First-principles data

Mo1 O8 V2 (No. 35), under uniaxial strain of +1% in the [001] direction by CHGNet 0.3.0 (machine-learned potential) → volume 13.8 Å3/atom [experiment: unstrained Mo1 O8 V2 (Cmm2): volume = 13.18 Å³/atom (diffraction)]